Simulation summary

SrY₂Al₂O₇ in I4/mmm / PBEsol, harmonic / lowest optical phonon at Γ (negative if imaginary) by PBEsol 89 cm⁻¹ / highest phonon at Γ without the LO shift by PBEsol 733 cm⁻¹ / lowest phonon among the waves that double the cell (negative if imaginary) by PBEsol -129 cm⁻¹ / most imaginary phonon (negative, or 0 if there is none) by PBEsol -129 cm⁻¹ / top of the phonon spectrum by PBEsol 806 cm⁻¹
LiNdO₂ in P4̄m2 / PBEsol, harmonic / lowest optical phonon at Γ (negative if imaginary) by PBEsol 242 cm⁻¹ / highest phonon at Γ without the LO shift by PBEsol 435 cm⁻¹ / lowest phonon among the waves that double the cell (negative if imaginary) by PBEsol -49 cm⁻¹ / most imaginary phonon (negative, or 0 if there is none) by PBEsol -49 cm⁻¹ / top of the phonon spectrum by PBEsol 640 cm⁻¹
ThV₂O₇ in P6₃/mmc / PBEsol, harmonic / lowest optical phonon at Γ (negative if imaginary) by PBEsol 30 cm⁻¹ / highest phonon at Γ without the LO shift by PBEsol 995 cm⁻¹ / lowest phonon among the waves that double the cell (negative if imaginary) by PBEsol 16 cm⁻¹ / most imaginary phonon (negative, or 0 if there is none) by PBEsol 0 cm⁻¹ / top of the phonon spectrum by PBEsol 998 cm⁻¹ / mean phonon frequency by PBEsol 360 cm⁻¹
PaTcP in P6₃/mmc / PBEsol, harmonic / lowest optical phonon at Γ (negative if imaginary) by PBEsol 80 cm⁻¹ / highest phonon at Γ without the LO shift by PBEsol 367 cm⁻¹ / lowest phonon among the waves that double the cell (negative if imaginary) by PBEsol -107 cm⁻¹ / most imaginary phonon (negative, or 0 if there is none) by PBEsol -107 cm⁻¹ / top of the phonon spectrum by PBEsol 383 cm⁻¹
Mg₂FeH₆ in Fm3̄m / PBEsol, harmonic / lowest optical phonon at Γ (negative if imaginary) by PBEsol 220 cm⁻¹ / highest phonon at Γ without the LO shift by PBEsol 1920 cm⁻¹ / lowest phonon among the waves that double the cell (negative if imaginary) by PBEsol 152 cm⁻¹ / most imaginary phonon (negative, or 0 if there is none) by PBEsol 0 cm⁻¹ / top of the phonon spectrum by PBEsol 1953 cm⁻¹ / mean phonon frequency by PBEsol 833 cm⁻¹; vs experiment: highest zone-centre phonon 1873 cm⁻¹ (Raman and inelastic neutron scattering)
NaRhGe in P4/nmm, element: Rh / PBEsol, harmonic / lowest optical phonon at Γ (negative if imaginary) by PBEsol 128 cm⁻¹ / highest phonon at Γ without the LO shift by PBEsol 263 cm⁻¹ / lowest phonon among the waves that double the cell (negative if imaginary) by PBEsol 31 cm⁻¹ / most imaginary phonon (negative, or 0 if there is none) by PBEsol 0 cm⁻¹ / top of the phonon spectrum by PBEsol 263 cm⁻¹ / mean phonon frequency by PBEsol 169 cm⁻¹
Li₃BeH₅ in P4̄3m / PBEsol, harmonic / lowest optical phonon at Γ (negative if imaginary) by PBEsol 224 cm⁻¹ / highest phonon at Γ without the LO shift by PBEsol 1796 cm⁻¹ / lowest phonon among the waves that double the cell (negative if imaginary) by PBEsol -119 cm⁻¹ / most imaginary phonon (negative, or 0 if there is none) by PBEsol -119 cm⁻¹ / top of the phonon spectrum by PBEsol 1826 cm⁻¹
K₃CuC₄ in Ibam / PBEsol, harmonic / lowest optical phonon at Γ (negative if imaginary) by PBEsol 32 cm⁻¹ / highest phonon at Γ without the LO shift by PBEsol 1891 cm⁻¹ / lowest phonon among the waves that double the cell (negative if imaginary) by PBEsol 14 cm⁻¹ / most imaginary phonon (negative, or 0 if there is none) by PBEsol 0 cm⁻¹ / top of the phonon spectrum by PBEsol 1891 cm⁻¹ / mean phonon frequency by PBEsol 335 cm⁻¹